Calculated properties

r²SCAN predicts that BS in R-3, #148 has a volume of 14.4 Å^3/atom. r²SCAN gives a (211)-oriented surface of barium bismuth oxide (Ba2BiO4) in I4/mmm, #139 a surface energy of 0.48 J m-2. HSE06, on the structure from r2SCAN+U, of the electrons alone, at long wavelengths gives vanadium tungsten oxide (VWO5) in P-1, #2 a refractive index (RI) of 2.339 and an optical anisotropy Δn of 0.228. r²SCAN predicts that Sc2Zr3N4 in P-3m1 has a ρ of 5.89 g/cm³, a ΔE vs. competing phases of 36 meV/atom, a cohesive energy of the solid of 6.77 eV atom⁻¹ and a DOS at the Fermi level of 0.22 per eV per atom. HSE predicts that Na4Ca(CN2)3 in Im-3m, #229 has a calculated Eg^dir of 4.61 eV. r2SCAN+U gives PtVO4 in Cmmm a magnetization M of 0.00 μB/atom. HSE gives WO3 in P-3c1 a volume of 14.2 Å^3/atom. In experiments on WO3 (P21/c), the volume is 13.22 Å³/atom (diffraction). r²SCAN predicts that YSiS3 in R-3 has a magnetization M of 0.00 μB/atom.